trigonal RbNaCdF6 in P312, trigonal was studied in HSE06 (remark: doubtful: a missing or small moment may come from starting with too little spin, or none), where its lowest q = 0 optical phonon frequency ν_opt (minus sign if imaginary) equals -364.2 cm-1.
Within PBEsol, tetragonal Mn2CoIn in P4mm, tetragonal (remark: doubtful) is found to have a lowest q = 0 optical phonon frequency ν_opt (minus sign if imaginary) of 141.8 cm-1.
HfSnS4 in P-3m1 (2 + 2 superlattice) was studied in rVV10 (remark: doubtful), where its orientation-averaged phonon thermal conductivity at room temperature equals 6.987 W m-1 K-1, its in-plane (⊥ c) lattice thermal conductivity at room temperature equals 9.933 W m-1 K-1, its κL along the c axis at room temperature equals 1.094 W m-1 K-1 and its κl,avg (300 K, no isotope scattering) equals 7.087 W m-1 K-1.
monoclinic Pb4Hg2Se4TeS in Cm, monoclinic was studied in r2SCAN (remark: without LO-TO splitting), where its ω_max(Γ) equals 206 cm-1.
tetragonal NaLiIn2Te4 in I-4, tetragonal was studied in r2SCAN+D3(BJ), where its hole conductivity effective mass (directional harmonic mean) equals 0.458 m0.
Na2HgBr4 in Cmmm was studied in LDA, where its electron band mass equals 0.31 m0.
monoclinic TaNb3CN in Cm, monoclinic was studied in PET-OMat-S (machine-learned potential), where its lowest q = 0 optical phonon frequency ν_opt (minus sign if imaginary) equals 132.5 cm-1.
Sc2Hf3N4 in P-3m1 was studied in WC, where its cell volume per atom equals 12.6 Å^3/atom.
KLiHgSe2 in I-4m2 was studied in PBEsol, where its electron band mass equals 0.10 m0.
chalcopyrite CuInS2 in I-42d (-3% biaxial strain in the (001) plane) was studied in PET-MAD-S 1.6 (machine-learned potential), where its cell volume per atom equals 20.7 Å^3/atom. In experiments on unstrained CuInS2 (I-42d), the volume is 21.04 Å³/atom (diffraction).
Within MACE-MPA-0 (machine-learned potential), trigonal Nb2Fe in P-3m1, trigonal is found to have a C44 of 55.74 GPa, a Poisson's ratio from the Hill-averaged bulk and shear moduli of 0.379, a longitudinal wave velocity of the polycrystalline aggregate of 5.605 km s⁻¹, a transverse sound velocity vt of the polycrystalline aggregate of 2.477 km s⁻¹ and a Debye temperature (elastic) of 331.6 K.
Within LDA, rhombohedral Mg3ZnO4 in R-3m, rhombohedral is found to have an electron band mass of 0.33 m0.
Within HSE06, tetragonal VPd2Au in P4/mmm, tetragonal (-1.5% uniaxial strain along [100]) is found to have a lowest q = 0 optical phonon frequency ν_opt (minus sign if imaginary) of 70.81 cm-1.
rock-salt HfN (+2.4% uniaxial strain along [111], other dimensions held) was studied in PBEsol, where its density of states within about 0.2 eV of the Fermi energy equals 0.304 states/eV per atom, its average electron speed at the Fermi level equals 10.70 10⁵ m/s, its E_strained − E_unstrained equals 8.956 meV/atom and its axial stress under uniaxial loading (tensile positive) equals 10.48 GPa.
Within PBEsol, tetragonal CdHg4Te5 in I-4m2, tetragonal (remark: doubtful: two programs disagree under PBEsol) is found to have an orientation-averaged phonon thermal conductivity at room temperature of 1.377 W m-1 K-1, an in-plane (⊥ c) lattice thermal conductivity at room temperature of 1.473 W m-1 K-1 and a κl,avg (300 K, no isotope scattering) of 1.381 W m-1 K-1.
Within HSE06, trigonal Li2AgIrCl6 in P-3m1, trigonal is found to have a ΔEf of -1.10 eV atom⁻¹.
Within LDA, tetragonal MgLa3Y2 in P4/mmm, tetragonal (+1.5% uniaxial strain along [110]) is found to have a density of states within about 0.2 eV of the Fermi energy of 1.345 states/eV per atom, an E_strained − E_unstrained of 0.737 meV/atom and an axial stress under uniaxial loading (tensile positive) of 0.423 GPa.
Within r2SCAN+SOC, monoclinic Cs2K3NaH4F2 in C2, monoclinic (+0.5% biaxial strain in the (001) plane) is found to have a cell volume per atom of 23.5 Å^3/atom.
Within DD-PBE0, monoclinic Ag6AsPS8 in Pm, monoclinic (-0.8% uniaxial strain along [100]) is found to have a calculated band-gap energy of 1.78 eV.
Within LDA, Cd2SnSiBi4 in I-42m is found to have a density of states within about 0.2 eV of the Fermi energy of 0.234 states/eV per atom.
cubic Nb3CuN in Pm-3m, cubic was studied in MACE-MPA-0 (machine-learned potential), where its longitudinal wave velocity of the polycrystalline aggregate equals 6.350 km s⁻¹, its transverse sound velocity vt of the polycrystalline aggregate equals 2.791 km s⁻¹ and its Debye temperature (elastic) equals 381.5 K.
ZrTe in P4/nmm (+2.4% biaxial strain in the (001) plane, other dimensions held) was studied in optB88-vdW (remark: doubtful), where its lowest q = 0 optical phonon frequency ν_opt (minus sign if imaginary) equals 36.75 cm-1.
Within MVS, orthorhombic P2O3 in Fdd2, orthorhombic is found to have a calculated Eg^dir of 4.734 eV.
rhombohedral BeCd2ZnS4 in R3m, rhombohedral (+2.4% uniaxial strain along [11-20]) was studied in r2SCAN, where its total (electronic + ionic) dielectric constant equals 9.8.
tetragonal Rb2Ca2SbBi in P4mm, tetragonal (+3% uniaxial strain along [100]) was studied in SevenNet-0 (machine-learned potential), where its cell volume per atom equals 43.7 Å^3/atom.
Within HSE06, Mg2CdO3 in Pmmm (remark: doubtful: it includes the strain energy of another functional's geometry) is found to have a ΔEf of -2.14 eV atom⁻¹.
Pd3PtGe in Pm was studied in PBEsol, where its density of states within about 0.4 eV of the Fermi energy equals 0.553 states/eV per atom, its highest phonon frequency at q = 0 for the cell used in the calculation equals 269.4 cm-1 and its ΔE_mix vs. Cmmm Pd4Ge and Cmmm Pt4Ge equals -7.960 meV/atom.
tetragonal MgZnO2 in P4/mmm, tetragonal (at 15 GPa) was studied in HSE06, where its calculated Eg^dir equals 5.264 eV. As measured, MgZnO2 (alloy, P63mc) has a band gap of 4.5 eV (film).
monoclinic Cd4STe3 in Cm, monoclinic was studied in PET-OMat-S (machine-learned potential), where its cell volume per atom equals 33.6 Å^3/atom.
Within PBEsol, hexagonal MgTi in P-6m2, hexagonal is found to have a ΔEf of 0.07 eV atom⁻¹.
monoclinic TaAg2In in P2/m, monoclinic was studied in HSE06, where its calculated band-gap energy equals 0.00 eV.
brownmillerite Sr2In2O5 in Ima2 was studied in r2SCAN, where its cell volume per atom equals 15.6 Å^3/atom. When it is measured, the volume is 15.46 Å³/atom (diffraction).